Computed values

trigonal CuAuAg7 (P312, no. 149) by HISS → calculated E_g 0.00 eV
(010) orthorhombic La2AlSi surface (Pmc2_1, no. 26), thickness t = 12.1 Å by DFT (PBEsol) → calculated E_g 0.00 eV
tetragonal AgZn2Ga (P4/mmm, no. 123) by DFT (PBEsol) → calculated E_g 0.00 eV
CuCd2InSe4 (Cm), (010) surface, 6.3 Å film by hybrid DFT (HSE06) → calculated E_g 1.45 eV; vs lab value: bulk CuCd2InSe4 (alloy, F-43m): band gap = 1.05 eV